compound  space group  system  theory  calculated lowest direct band-gap energy E_dir [eV]  observed
trigonal Pb2CdSe3 (lead cadmium selenide)  P-3m1  -  DFT (PBE)  0.575  -
trigonal ordered Mg0.25Zn0.75O  P3m1  -1.6% biaxial strain in the (0001) plane  HSE06@PBE  2.994  Mg0.25Zn0.75O (alloy, P63mc): band gap 3.83 eV (film, optical absorption)
wurtzite CdTe  -  -  DFT (r2SCAN)  1.194  CdTe (P63mc): band gap 1.47 eV (film, UV-Vis absorption)
tetragonal Li2ClF  P4/mmm  -  revTPSS  6.754  -
trigonal LiAlS2 (lithium aluminum sulfide)  P3m1  -3% biaxial strain in the (0001) plane  GW (G0W0 from PBE)  3.459  -
orthorhombic Sc2B3N5  Fmm2  on the lattice of Al2B3N5  r²SCAN+rVV10  1.865  -
hexagonal WSeS  P-6m2  +2.4% biaxial strain in the (0001) plane, other dimensions held  HSE06@PBE  1.673  WSeS (alloy, P63/mmc): optical gap 1.77 eV (1 layer, micro-photoluminescence peak)
HgZn2SeTe2  P3m1  +4.5% biaxial strain in the (10-10) plane, other dimensions held  r²SCANh  0.658  -
cubic Rb2AgSbBr6  Fm-3m  -  DFT (r2SCAN)  2.201  -
monoclinic YScIn2N4 (yttrium scandium indium nitride)  Cm  +2% biaxial strain in the (100) plane  PBEsol0  2.658  -
rhombohedral ordered AlP0.6As0.4  R3m  -  vdW-DF-C09  2.169  -
monoclinic In2GaAlAs4 (indium gallium aluminum arsenide)  Cm  on the lattice of In2GaAlP4  HSE06@PBE  1.657  -
4H-ZnS  -  -  DFT (PBE)  2.045  band gap 3.85 eV (4H)
orthorhombic LuGaPAs  Pmm2  -1.6% biaxial strain in the (010) plane  PBE0@PBE  2.086  -
Sb2Te3  -  sheet, -0.5% biaxial strain in its plane  HSE06@PBE  1.252  -
MgSb2O6  P42/mnm  -  hybrid DFT (HSE06)  3.144  optical gap 4.3 eV (powder, optical)